{"compound": "Ru2Al7 intermetallic", "space_group": "P-31m, #162", "method": "MS-B86bl", "remark": "doubtful", "electronic DOS in a window of about ±0.2 eV centered on the Fermi energy [states/eV per atom]": 0.556}
{"compound": "YIr2Al3", "space_group": "P6/mmm", "method": "DFT (r2SCAN)", "remark": "doubtful", "in-plane Drude plasma frequency [eV]": 3.877}
{"compound": "NaH3N3C3O3Cl", "space_group": "R3m, #160", "method": "DFT (PBEsol)", "bulk modulus B_0 [GPa]": 14}
{"compound": "AlGaNP", "space_group": "P-4m2, #115", "method": "hybrid DFT (HSE06)", "remark": "without LO-TO splitting", "highest optical phonon frequency at Γ [1/cm]": 623}
{"compound": "Y2Co2RhPb intermetallic", "space_group": "C2/m, #12", "method": "PET-OMat-S (machine-learned potential)", "formation energy [eV/atom]": -0.25}
{"compound": "Mg2MoWSe8 (magnesium molybdenum tungsten selenide)", "space_group": "C2, #5", "method": "DFT (r2SCAN)", "remark": "doubtful: it includes the strain energy of another functional's geometry", "enthalpy of mixing ΔH_mix from the C2/c end members MgWSe4 and MgMoSe4 [meV/atom]": -0.061}
{"compound": "Pd2CuIn intermetallic", "space_group": "P4/mmm, #123", "method": "DFT (PBEsol)", "elastic Debye temperature θ_D [K]": 332.8}
{"compound": "Li2InGaSe4 (lithium indium gallium selenide)", "space_group": "I-4, #82", "system": "pressurized to 8 GPa", "method": "DFT (LDA)", "average volume per atom [Å3/atom]": 20.4}
{"compound": "Ti2GeO", "space_group": "R3m, #160", "method": "DFT (PBEsol)", "lowest zone-center optical phonon frequency (negative if imaginary) [1/cm]": 107.5}
{"compound": "W3Mo intermetallic", "space_group": "Cmcm, #63", "method": "DFT (r2SCAN)", "electron-phonon coupling parameter": 0.289, "electronic mean free path ℓ at room temperature [nm]": 16.61}
{"compound": "Mg4Se3Te", "space_group": "R3m, #160", "method": "WC", "remark": "doubtful: it includes the strain energy of another functional's geometry", "formation energy [eV/atom]": -1.11}
{"compound": "VInF3 (vanadium indium fluoride)", "space_group": "Pm-3m, #221", "method": "TPSSh", "maximum atom-resolved spin moment [μB]": 2.663}
{"compound": "Cu3VS2Te2", "space_group": "Cmm2", "method": "DFT (r2SCAN)", "lowest zone-center optical phonon frequency (negative if imaginary) [1/cm]": 71.26, "orientation-averaged phonon thermal conductivity at room temperature [W/(m·K)]": 7.833, "isotopically pure lattice thermal conductivity κ_pure at room temperature, averaged over x, y and z [W/(m·K)]": 8.052}
{"compound": "Hg2SSe", "space_group": "P-4m2, #115", "method": "WC", "average volume per atom [Å3/atom]": 27.4}
{"compound": "La3FeGe (lanthanum iron germanide)", "space_group": "P4mm, #99", "method": "DFT (PBEsol)", "average volume per atom [Å3/atom]": 26.3}
{"compound": "BaSr3Pt2I2 (barium strontium platinum iodide)", "space_group": "Pm, #6", "method": "hybrid DFT (HSE06)", "electronic DOS in a window of about ±0.4 eV centered on the Fermi energy [states/eV per atom]": 0.349, "enthalpy of mixing ΔH_mix from the P21/m end members Sr2PtI and Ba2PtI [meV/atom]": 16.33}
{"compound": "LaLiBi2", "space_group": "P4/nmm", "method": "hybrid DFT (HSE06)", "remark": "doubtful", "electronic DOS in a window of about ±0.2 eV centered on the Fermi energy [states/eV per atom]": 0.223}
{"compound": "V2Ru3", "space_group": "I4/mmm", "method": "DFT (r2SCAN)", "average volume per atom [Å3/atom]": 13.6}
{"compound": "Ni2SnPbO6 (nickel tin lead oxide)", "space_group": "R3, #146", "method": "DFT (r2SCAN)", "ρ [g/cm3]": 7.803, "mean nearest-neighbor separation [Å]": 2.052, "lattice parameter along the a axis [Å]": 5.328, "cell parameter along the c axis [Å]": 14.00, "average distance between Sn and its 6 nearest neighbours [Å]": 2.091, "average distance between Pb and its 6 nearest neighbours [Å]": 2.213}
{"compound": "LaSc5O9", "space_group": "Cm", "method": "DFT (PBEsol)", "lowest zone-center optical phonon frequency (negative if imaginary) [1/cm]": 95.40, "average ε_∞": 5.062, "direction-averaged n(0)": 2.250}
{"compound": "Zr3Mo3C4 (zirconium molybdenum carbide)", "space_group": "C2, #5", "method": "DFT (PBEsol)", "remark": "without LO-TO splitting", "highest optical phonon frequency at Γ [1/cm]": 707}
{"compound": "stannite ZnCu2GeS4", "space_group": "I-42m, #121", "method": "DFT (r2SCAN)", "remark": "without LO-TO splitting", "highest optical phonon frequency at Γ [1/cm]": 372}
{"compound": "orthorhombic PtSi", "system": "shear strain of +2.25% between the [010] and [100] directions", "method": "mTASK", "theoretical energy band gap [eV]": 0.00, "experiment": "unstrained PtSi (B31, Pnma): band gap = 0 eV (a metal, no gap)"}
{"compound": "VHf2S2Se4", "space_group": "P3m1, #156", "system": "in the unit cell of Hf2ZrS2Se4", "method": "rVV10", "net magnetic moment μ [Bohr magnetons per atom]": 0.12}
{"compound": "Ni4In7Sn", "space_group": "P-43m", "method": "hybrid DFT (HSE06)", "G_Hill [GPa]": 36.82, "Hill-averaged Young's modulus [GPa]": 97.10, "highest phonon frequency at q = 0 for the cell used in the calculation [1/cm]": 192.9, "Poisson's ratio ν_H in the Hill approximation": 0.318, "v_L (polycrystal) [km/s]": 4.111, "S-wave velocity of the polycrystalline material [km/s]": 2.122}
{"compound": "SrMgPdGe2 (strontium magnesium palladium germanide)", "space_group": "I-4m2, #119", "system": "shear strain of +4.5% between the [100] and [001] directions", "method": "DFT (PBEsol)", "lowest zone-center optical phonon frequency (negative if imaginary) [1/cm]": 87.42}
{"compound": "Pb3SrNb2O9 (lead strontium niobium oxide)", "space_group": "P-3m1, #164", "method": "DFT (LDA)", "effective mass of electrons [m_0]": 0.48}
{"compound": "OsCs2O2F4", "space_group": "C2/m, #12", "system": "under uniaxial strain of +2.4% in the [001] direction", "method": "DFT (r2SCAN)", "lowest zone-center optical phonon frequency (negative if imaginary) [1/cm]": 54.66, "average ε_∞": 2.586, "direction-averaged n(0)": 1.608}
{"compound": "SrZn2Bi2 intermetallic", "space_group": "C2/m, #12", "method": "hybrid DFT (HSE06)", "theoretical energy band gap [eV]": 0.00}
{"compound": "Ni8Sn intermetallic", "space_group": "I4/mmm, #139", "system": "(001)-plane biaxial strain: -3%", "method": "SevenNet-l3i5 (machine-learned potential)", "average volume per atom [Å3/atom]": 11.5}
{"compound": "BaAg2S2 (barium silver sulfide)", "space_group": "I4/mmm, #139", "method": "DFT (PBEsol)", "average volume per atom [Å3/atom]": 21.6, "experiment": "BaAg2S2 (P-3m1): volume = 23.97 Å³/atom (diffraction)"}
{"compound": "MnSiO3", "space_group": "R-3", "system": "on the lattice of MnGeO3", "method": "optB88-vdW", "maximum atom-resolved spin moment [μB]": 4.416}